Simulation summary

According to HSE, BaAg2SiTe4 (I-42m, tetragonal) has a theoretical band gap of 0.61 eV.

According to r²SCAN, Nb2S (C2/m, monoclinic) has a theoretical band gap of 0.00 eV.

According to r2SCAN+rVV10, NaCuS2 (P21/c, monoclinic) has a theoretical band gap of 0.91 eV.

According to r2SCAN+rVV10, chalcopyrite AgGaS2 (I-42d) has a theoretical band gap of 1.57 eV. Measurements on it find a band gap of 2.7 eV (300 K, thermal gap).

According to r2SCAN+U, angelellite (Fe4O3(AsO4)2) has a theoretical band gap of 2.40 eV.

At the HSE level, Bi3SbS6 (P21/m, monoclinic) shows a theoretical band gap of 1.53 eV.

At the r2SCANh level, Ti15VO24 (P1) shows a theoretical band gap of 0.97 eV.

According to HSE, LaMoN3 (C2/c) has a theoretical band gap of 3.20 eV.

At the HSE level, orthorhombic BaZn2As2 shows a theoretical band gap of 0.76 eV. Experiment gives BaZn2As2 (tetragonal ThCr2Si2-type (beta), I4/mmm) a band gap of 0.23 eV (ceramic, four-probe dc conductivity).

At the HSE level, TiGeO4 (Cmmm) shows a theoretical band gap of 2.90 eV.

According to HSE, Cu2ZnSiS4 (Pmn21, orthorhombic) has a theoretical band gap of 2.72 eV. Experiment gives it a band gap of 2.99 eV (wurtz-stannite, indirect, E perpendicular to c, extrapolated to 0 K).

At the HSE level, Sc2TeS2 (Immm, orthorhombic) shows a theoretical band gap of 1.61 eV.

At the HSE level, ScAlCO (R-3m, rhombohedral) shows a theoretical band gap of 1.19 eV.

According to r²SCAN, quadruple perovskite SrCu3Fe4O12 has a theoretical band gap of 0.00 eV.

At the HSE level, Ba2OI2 (Ibam, orthorhombic) shows a theoretical band gap of 4.14 eV.

According to HSE, Ge2As2Te5 (P-3m1, trigonal) has a theoretical band gap of 0.44 eV.

According to HSE, matlockite-type SrClF (P4/nmm, tetragonal) has a theoretical band gap of 7.36 eV.

According to HSE, PbMg2Cl6 (P-31m, trigonal) has a theoretical band gap of 5.23 eV.

At the HSE level, NaCaBe2(BO3)2F (Cc) shows a theoretical band gap of 7.02 eV.

At the r2SCAN+U level, MgCoO2 (P4/mmm, tetragonal) shows a theoretical band gap of 3.00 eV.

At the HSE level, LaCuNb2O7 (I-4m2) shows a theoretical band gap of 0.85 eV.

At the r²SCAN level, LaTh2Si6 (I41/amd, tetragonal) shows a theoretical band gap of 0.00 eV.

At the HSE level, P2-NaCoO2 (P63/mmc) shows a theoretical band gap of 4.04 eV.

According to r2SCAN+rVV10, C2H6SeSCl2 (Cm, monoclinic) has a theoretical band gap of 2.05 eV.

According to r²SCAN, ZrNiH (Cmcm) has a theoretical band gap of 0.00 eV.

According to HSE, RbKSiO3 (C2/m, monoclinic) has a theoretical band gap of 5.77 eV.

At the HSE level, Sb3AsTe3 (R-3m, rhombohedral) (remark: without spin-orbit coupling) shows a theoretical band gap of 0.00 eV.

At the r2SCANh level, Sr3Cu2Sc2O5S2 (I4/mmm, tetragonal) shows a theoretical band gap of 3.02 eV. In the lab, it shows a band gap of 3.3 eV (polycrystal, 295 K, diffuse reflectance).

According to HSE, half-Heusler ZrPdGe (F-43m, cubic) has a theoretical band gap of 0.87 eV.

According to r²SCAN, Co8GeSi2 (Immm, orthorhombic) has a theoretical band gap of 0.00 eV.

At the GW (G0W0@HSE06) level, CsCu2I3 (Cmcm) shows a theoretical band gap of 3.57 eV.

According to r2SCAN+U, AgWO4 (P-1, triclinic) has a theoretical band gap of 0.19 eV.